Calculated properties

Q: What does r²SCAN give for orthorhombic CoAgB2 in #38?
A: The mean density of states in a window of roughly ±0.2 eV centred on E_F is 0.379 states/eV per atom and the mean Fermi velocity ⟨v_F⟩ is 3.190 10⁵ m/s.

Q: What does vdW-DF-cx give for rhombohedral ScGaN2 in #166 (remark: doubtful: it includes the strain energy of another functional's geometry)?
A: The heat of formation is -1.39 eV atom⁻¹.

Experiment gives unstrained SiO2 (P42/mnm) an optical gap of 8.75 eV (single crystal, 290 K, optical absorption threshold).
Q: What does PBE0 give for SiO2 in C2 (-1% uniaxial strain along [010])?
A: The theoretical direct gap E_g,dir is 8.311 eV.

Task: estimate the GGA-PBEsol result for rhombohedral PtFe3SiS2 in #166.
Answer: mean density of states in a window of roughly ±0.2 eV centred on E_F 0.850 states/eV per atom, spin polarisation near the Fermi level -31.63 % and maximum local spin moment 1.790 μ_B

Experiment gives ZnWO4 (P2/c) a volume of 11.07 Å³/atom (293 K, diffraction).
Task: estimate the PET-OMAD-S+D3(BJ) (machine-learned potential) result for ZnWO4 in P2/c.
Answer: cell volume per atom 10.8 Å^3/atom

Task: estimate the GGA-PBEsol result for monoclinic GaTaN2O in #12 (on the lattice of AlTaN2O).
Answer: hole effective mass (harmonic mean over directions) 0.729 m₀

Q: What does GGA-PBEsol give for Mn2FeNi in P4/mmm (remark: doubtful)?
A: The unit-cell parameter a is 3.423 angstrom, the cell parameter along the c axis is 3.498 angstrom, the density is 9.094 g/cm³, the avg. NN distance r_NN is 2.420 angstrom, the d_min(Mn–first shell) is 2.420 angstrom and the longest Mn–neighbour distance in the first coordination sphere is 2.447 angstrom.

Task: estimate the BLYP result for monoclinic PtCo2NiB2 in #8 (on the lattice of MnCo2NiB2).
Answer: magnetic moment per atom 0.06 μ_B/atom

Q: What does SevenNet-0 (machine-learned potential) give for orthorhombic GeSi2N4 in #74 (+1.6% biaxial strain in the (001) plane, other dimensions held) (remark: without LO-TO splitting)?
A: The highest phonon wavenumber at q = 0 (without LO–TO splitting) is 833 cm^-1.

Q: What does r²SCAN give for tetragonal LaRhGe3 in #107 (-3% biaxial strain in the (110) plane)?
A: The mean density of states in a window of roughly ±0.2 eV centred on E_F is 0.337 states/eV per atom, the strain energy is 21.77 meV/atom and the mean in-plane normal stress in the tension-positive convention is -5.812 GPa.

Q: What does GGA-PBE give for trigonal Cd3Hg3SSe5 in #156 (remark: doubtful)?
A: The elastic stiffness constant C44 is 11.98 GPa, the VRH Poisson's ratio is 0.365, the speed of sound (longitudinal, polycrystalline) is 3.119 km s⁻¹, the polycrystalline transverse sound velocity is 1.440 km s⁻¹ and the Debye temperature from elastic wave velocities is 156.1 K.

As measured, HgIn2Se4 (I-4) has a volume of 28.00 Å³/atom (diffraction).
Task: estimate the PET-MAD-S 1.6+D3(BJ) (machine-learned potential) result for tetragonal mercury indium selenide (HgIn2Se4) in #82.
Answer: cell volume per atom 28.6 Å^3/atom

Task: estimate the GGA-PBE result for cubic TaCu in #221 (remark: doubtful: it includes the strain energy of another functional's geometry).
Answer: heat of formation 0.20 eV atom⁻¹

Task: estimate the LDA result for MgCr2O4 in Fd-3m (remark: not the ground state).
Answer: magnetic moment per atom 0.86 μ_B/atom

In the lab, Sb2Te3 (R-3m) shows a density of 6.57 g/cm³.
Q: What does PBE+D3(BJ) give for β-Sb2Te3 in C2/m?
A: The unit-cell parameter a is 15.15 angstrom, the cell length b is 4.242 angstrom, the cell parameter along the c axis is 9.629 angstrom, the density is 6.745 g/cm³, the avg. NN distance r_NN is 2.895 angstrom and the cell angle beta (conventional cell) is 94.64 degrees.

Task: estimate the GGA-PBE result for orthorhombic hafnium zirconate (HfZrO4) in #59.
Answer: conduction-band effective mass 0.98 m₀